First-principles data

Calculations on HfSeTe [P3m1] (at 1.5 GPa) with optB88-vdW yield a mean atomic volume of 27.4 A^3/atom.
With PBEsol, we obtain for K2TaNbO6 [Imm2] (-2% biaxial strain in the (010) plane) (remark: doubtful: the cell's symmetry or starting geometry may have kept it from a lower structure) an energy difference ΔE with respect to the unstrained lattice of 11.94 meV per atom and an average in-plane normal stress (+ tensile, − compressive) of -8.730 GPa.
Calculations on NbAuIn₂ intermetallic [P4/mmm, no. 123] with HSE06 yield a lowest q = 0 optical phonon frequency ν_opt (minus sign if imaginary) of 77.80 1/cm.
Calculations on Ca₂MnTeO₆ [Fm-3m, no. 225] with HSE12 (remark: not the ground state) yield a magnetization M of 0.50 Bohr magnetons per atom.
With r2SCAN, we obtain for Ga₆AsP₂Sb₃ [C2/m, no. 12] (keeping the In₆AsP₂Sb₃ lattice) a theoretical band gap of 0.00 eV.
With SCAN+rVV10, we obtain for Zr₂Co intermetallic [I4/mcm, no. 140] a mean atomic volume of 18.1 A^3/atom. As measured, it has a volume of 18.62 Å³/atom (diffraction).
Calculations on TaRuCo intermetallic [P6₃/mmc, no. 194] (uniaxial [0001] strain of +3%, laterally clamped) with PBEsol yield a lowest q = 0 optical phonon frequency ν_opt (minus sign if imaginary) of 88.16 1/cm.
With r2SCAN, we obtain for beryllium magnesium oxide (BeMg₃O₄) [I-42m, no. 121] a lowest q = 0 optical phonon frequency ν_opt (minus sign if imaginary) of 282.4 1/cm, an average electronic part of the relative permittivity of 2.903, a directionally averaged long-wavelength refractive index of 1.704 and a birefringence (n_e − n_o) of 0.011.
With LDA, we obtain for barium hafnium zirconium oxide (Ba₂HfZrO₆) [Fm-3m, no. 225] a theoretical E_g (direct) of 3.251 eV.
With r²SCAN+D3(BJ), we obtain for vanadium(IV) selenide [R3m, no. 160] (under 4 GPa) (remark: without LO-TO splitting) a highest-frequency Γ mode without LO–TO splitting of 364 1/cm.
With r²SCAN-L, we obtain for W₆Ge₂P [P-62m, no. 189] (remark: doubtful: it includes the strain energy of another functional's geometry) an enthalpy of formation of 0.21 eV/atom.
With WC, we obtain for GaAl5P5As [Cm] (at 1 GPa) a theoretical band gap of 1.35 eV.